1. In2GaAs3 (space group Imm2): PBE+D4 average volume per atom 26.5 Å³/atom
2. K4ZnP2 (space group R-3m): GGA-PBEsol average volume per atom 33.3 Å³/atom [expt.: volume 34.53 Å³/atom (diffraction)]
3. indium monoantimonide (InSb) (space group P4/nmm): r2SCAN+rVV10 average volume per atom 28.9 Å³/atom [expt.: InSb (F-43m): volume 34.12 Å³/atom (diffraction)]
4. MoCrSb4 (space group P2), -1% biaxial strain in the (010) plane: GGA-PBE average volume per atom 23.4 Å³/atom
5. Na8MnO6 (space group P6_3cm): PBE+U average volume per atom 14.9 Å³/atom
6. Zr2Co12As7 (space group P-6): GGA-PBE average volume per atom 13.1 Å³/atom
7. 4H-zinc monoselenide: GGA-PBEsol average volume per atom 22.5 Å³/atom [expt.: ZnSe (F-43m): volume 22.76 Å³/atom (diffraction)]
8. calcite calcium carbonate (space group R-3c), +0.8% biaxial strain in the (0001) plane: r2SCAN+D4 average volume per atom 12.3 Å³/atom [expt.: unstrained CaCO3 (R-3c): volume 12.27 Å³/atom (diffraction)]